DFT results

Task: estimate the HSE06@PBE result for the (100) surface of Sn2GeSiO8 [Cmm2] (9.6 Å film).
Answer: calculated band gap 2.6 eV

Q: What does HSE06@PBE give for a two-dimensional (2D) nanosheet of Ga₂TeS?
A: The calculated band gap is 1.6 eV.

Experiment gives Si0.5Ge0.5 (alloy, amorphous) an optical gap of 1.45 eV (film, hydrogenated a-Si,Ge:H, about 50 at.% Ge, glow discharge, Tauc plot).
Task: estimate the DFT (PBEsol) result for the (010) surface plane of SiGe [Ama2, no. 40] (slab thickness 5.5 Å, H-passivated).
Answer: calculated band gap 1.8 eV

In experiments on InAgCs2Br6 (Fm-3m), the optical gap is 2.36 eV (powder, diffuse reflectance).
Task: estimate the WC result for double perovskite InAgCs₂Br₆.
Answer: calculated band gap 0.0 eV

In the lab, bulk AlAs (F-43m) shows a band gap of 2.16 eV (approximate).
Q: What does PBEsol+D3 give for the (110) surface of zinc-blende AlAs [F-43m] (6.1 Å film)?
A: The calculated band gap is 0.3 eV.

Task: estimate the GW (G0W0 from PBE) result for B2SbAs [P-4m2].
Answer: calculated band gap 1.2 eV

In experiments on bulk RuSi0.5Ge0.5 (alloy, P213), the band gap is 0.2 eV (electrical transport).
Task: estimate the r2SCAN meta-GGA result for the (100) surface of Ru2GeSi [P21] (9.5 Å film).
Answer: calculated band gap 0.0 eV

Task: estimate the DFT (PBE) result for the (110) surface plane of HfW intermetallic [Pm3̄m, no. 221] (t_film = 14.0 Å).
Answer: calculated band gap 0.0 eV

Q: What does HSE06@PBE give for ZnIn2TeSe3 [Cm]?
A: The calculated band gap is 1.4 eV.

Q: What does r2SCAN+rVV10 give for a two-dimensional (2D) nanosheet of BiSbTe₃ [R3m, no. 160] (N = 3 layers)?
A: The calculated band gap is 0.5 eV.

Task: estimate the DFT (PBE) result for the (100) surface plane of GePb₂ [I4̄m2, no. 119] (t_film = 4.7 Å).
Answer: calculated band gap 0.0 eV

As measured, Mo0.5W0.5Se2 (monolayer, P63/mmc) has an optical gap of 1.57 eV (monolayer, 300 K, photoluminescence).
Q: What does HSE06@PBE give for a two-dimensional (2D) nanosheet of WMoSe₄ (tungsten molybdenum selenide) [Cm, no. 8] (N = 2 layers)?
A: The calculated band gap is 1.8 eV.

Q: What does DFT (PBE) give for the (100) surface plane of AuCuAl₄ intermetallic [I422, no. 97] (t_film = 12.3 Å)?
A: The calculated band gap is 0.0 eV.

Task: estimate the r2SCAN meta-GGA result for the (100) surface plane of PtPdSi (platinum palladium silicide) [I4̄m2, no. 119] (t_film = 12.1 Å).
Answer: calculated band gap 0.0 eV

Q: What does HSE06@PBE give for Zr3SiO8 [P2/m]?
A: The calculated band gap is 4.6 eV.

When InGaZnO4 (R-3m) is measured, the band gap is 3.5 eV (single crystal).
Task: estimate the DFT-LDA result for InGaZnO₄ (indium gallium zinc oxide) [Cm, no. 8].
Answer: calculated band gap 1.3 eV

When CuLaOS (P4/nmm) is measured, the band gap is 3.1 eV.
Q: What does DFT (PBE) give for CuLaOS [P6̄m2, no. 187]?
A: The calculated band gap is 0.1 eV.

As measured, TiO2 (phase not stated) has a band gap of 3.03 eV (0 K).
Task: estimate the DFT (PBEsol) result for TiO₂ (titanium oxide) [Pnma, no. 62].
Answer: calculated band gap 2.9 eV

Experimentally, bulk As2Se3 (P21/c) has a band gap of 1.8 eV.
Q: What does DFT-LDA give for a sheet of As2Se3 [P21/c] (1 layer)?
A: The calculated band gap is 1.4 eV.

Q: What does DFT (PBEsol) give for AlGa3As3P [R3m]?
A: The calculated band gap is 1.0 eV.

When SiC (F-43m) is measured, the band gap is 2.2 eV (β (cubic, diamond-type)).
Task: estimate the PBE+D3 result for beta-SiC.
Answer: calculated band gap 1.4 eV

Q: What does GFN1-xTB (tight binding) give for 3C-GeC?
A: The calculated band gap is 3.0 eV.

Q: What does WC give for the (100) surface plane of WMoSi₄ (tungsten molybdenum silicide) [C2/m, no. 12] (t_film = 3.9 Å)?
A: The calculated band gap is 0.0 eV.

Task: estimate the PBE0@PBE result for a two-dimensional (2D) nanosheet of brucite (MgH₂O₂) (N = 3 layers).
Answer: calculated band gap 5.7 eV

Q: What does PBEsol0 give for ZnMg₃S₂Se₂ [Fmm2, no. 42]?
A: The calculated band gap is 4.1 eV.

Task: estimate the DFT (PBE) result for the (010) surface plane of PtPdGe₂ (platinum palladium germanide) [P2₁/m, no. 11] (t_film = 7.3 Å).
Answer: calculated band gap 0.0 eV

Q: What does HSE06 hybrid DFT give for Sn3Si2Ge11 [Pm] (remark: doubtful: the step to a band edge, which was taken from another method's bands, may not hold here)?
A: The calculated band gap is 0.0 eV.

Experimentally, HfS2 (P-3m1) has a band gap of 1.9 eV.
Task: estimate the r2SCAN meta-GGA result for CdI2-type HfS₂.
Answer: calculated band gap 1.2 eV

Task: estimate the PBEsol+D3 result for Sn₃S₂Se₄ [Cm, no. 8].
Answer: calculated band gap 0.5 eV

Task: estimate the HSE06@PBE result for Bi₃SbTe₆ [Cm, no. 8].
Answer: calculated band gap 0.4 eV

As measured, bulk CrB (orthorhombic, Bf type, Cmcm) has a band gap of 0 eV (metallic, no gap).
Task: estimate the WC result for the (001) surface of CrB [Cmcm] (7.3 Å film) (remark: doubtful).
Answer: calculated band gap 0.0 eV

Q: What does DFT (PBEsol) give for the (100) surface plane of Cs₃BrI₂ [Cmmm, no. 65] (t_film = 15.7 Å)?
A: The calculated band gap is 3.4 eV.